Experimentally, HfO2 (monoclinic, P21/c) has a cohesive energy of 7.81 eV per atom (atomization enthalpy at 298 K, thermochemical cycle). Experimentally, HfO2 (phase not stated) has a density of 10.01 g/cm³. With r2SCAN, we obtain for anatase HfO2 (space group I41/amd) a calculated density of 8.32 g cm⁻³, a ΔE vs. competing phases of 33 meV atom⁻¹ and a cohesive energy per atom of 7.78 eV atom⁻¹.
With r2SCAN, we obtain for Be2Ge3Mn3 (space group Cmcm) a largest local moment of 3.63 Bohr magnetons, a magnetic polarization J of 0.00 T, an unsigned degree of spin polarisation at EF of 0.00 % and an energetic preference for ferromagnetism over the lowest-lying alternative ordering of -69.6 meV per magnetic atom.
With r2SCAN, we obtain for the (0 0 1) face of AsGe6HgSbSi (space group Imm2) a specific surface energy of 0.1 J/m².
Calculations on the (10-11) face of As2PRu3Ti3 (space group P-62m) with r2SCAN+rVV10 yield a specific surface energy of 2.0 J/m².
Calculations on LiO2Ta (space group P63/mmc) (temperature: 300) with Boltzmann equation in r2SCAN yield an avg. lattice thermal conductivity (LTC) at 300 K with the r2SCAN meta-GGA of 26.7 W/(m K), a 300 K lattice thermal conductivity (LTC) in the lowest-κ direction from r2SCAN Boltzmann transport calculations of 8.07 W/(m K), a κL anisotropy (max/min) at 300 K from the r²SCAN phonon BTE of 4.45, an average phonon broadening relative to mode frequency at 300 K from the BTE with the r2SCAN functional of 1.60 % and a relative coherence contribution to the lattice thermal conductivity at 300 K (BTE, r2SCAN) of 0.00 %.
With r2SCAN, we obtain for Cu9La3Zn2 (space group Immm) a net magnetic moment μ of 0.0 Bohr magnetons per atom.
Calculations on Cu2O5Pd3 (space group Cccm) (temperature: 300) with Boltzmann equation in r2SCAN+U (remark: without scattering by spins) yield an average lattice thermal conductivity at 300 K (r2SCAN+U) of 51.7 W/(m K), a r2SCAN+U BTE phonon thermal conductivity κph in the direction of poorest heat conduction at 300 K of 40.83 W/(m K) and a r2SCAN+U Boltzmann-transport phonon thermal conductivity anisotropy factor (highest/lowest direction) at T = 300 K of 1.43.
With PBEsol, we obtain for K3ORb (space group Pmma) a calculated density of 1.38 g cm⁻³ and a DOS at the Fermi level of 0.44 per eV per atom.
Calculations on B2N2ScTi2 (space group P-3m1) with r2SCAN yield an electrical resistivity due to phonon scattering at 300 K in the direction of highest conductivity (r²SCAN plus any spin-orbit coupling correction) of 17.65 uOhm cm.
With HSE06, we obtain for Be2MgS3 (space group P-4m2) an E_f of -1.3 eV atom⁻¹.
With r2SCAN, we obtain for O5SiZn3 (space group P21) a high-frequency dielectric constant ε∞ of 3.20, a lowest optical phonon frequency at Γ of 50 cm-1, a highest zone-centre vibrational frequency including the LO shift of 1016 cm-1 and a mean polar phonon frequency of 286 cm-1.
As measured, FK (Fm-3m) has a band gap of 11.0 eV (rock-salt, approximate). With HSE06, we obtain for FK (space group Fm-3m) a calculated smallest direct gap of 8.26 eV.
Measurements on HfS3Sn (Pnma) find a density of 5.578 g/cm³ (orthorhombic, calculated from X-ray cell). Calculations on HfS3Sn (space group Pnma) with r2SCAN+rVV10 yield a calculated density of 5.52 g cm⁻³, a ΔE vs. competing phases of -12 meV atom⁻¹ and a cohesive energy per atom of 5.18 eV atom⁻¹.
Calculations on CaNd3Te4 (space group R-3m) with r2SCAN (remark: 4f moments left out) yield a net magnetic moment μ of 0.0 Bohr magnetons per atom.
With r2SCAN, we obtain for the (1 0 0) face of B3LaO6 (space group C2) (remark: perhaps lowered by a distortion) a specific surface energy of 1.5 J/m².
Calculations on Ge2N10Sc2Ti5 (space group P2/m) with r2SCAN+rVV10, from the optical spectrum yield an intraband plasma frequency of 3.34 eV.
Calculations on ordered In0.25Ga0.75S (space group P3m1) with r2SCAN+rVV10 yield an incompressibility of 35 GPa.
With r2SCAN, with independent particles, we obtain for AsLaO (space group C2/m) a 193 nm k value of the film of 1.63, a film refractive index at 193 nm of 1.97 and a thickness for OD 3 at 193 nm of 65 nm.
With r2SCAN, we obtain for GaNaSb4 (space group F222) an electronic part of the relative permittivity at the r²SCAN level of 14.62.
As measured, ZrSiSe (P4/nmm) has a volume of 18.30 Å³/atom (diffraction). Calculations on ZrSiSe (space group P4/nmm) with PBEsol yield a V/N of 18 Å³/atom.
Calculations on Cu3S3SeV (space group Pmn21) with r2SCAN+rVV10 yield a shear modulus G of 24 GPa and a modulus of elasticity of 65 GPa.
With r2SCAN+rVV10, we obtain for LaO3 (space group Cmcm) (remark: without LO-TO splitting) an ω_max(Γ) of 1228 cm-1.
Calculations on L12 VNi3 (space group Pm-3m) with r2SCAN yield a net magnetic moment μ of 0.0 Bohr magnetons per atom.
Calculations on the (2 1 1) face of ReRu3Si4 (space group Im-3m) with r2SCAN yield an E_vac − EF of 4.7 eV.